Simulation summary

RPBE gives delta-YH2 (Fm-3m) (compare: elements) a GGA-RPBE atomic volume of 12.03 Å3/atom and a ΔE_f (RPBE) of -0.622 eV atom⁻¹. When it is measured, the volume is 11.71 Å³/atom (diffraction) and the formation enthalpy is -221.8 kJ/mol, or -0.7663 eV/atom (cubic, 298 K). AFQMC on cohesion (against r²SCAN) predicts that AlZn2AgO4 (I-42m) has a cohesive energy correction ΔE_coh from AFQMC of -0.01 eV atom⁻¹.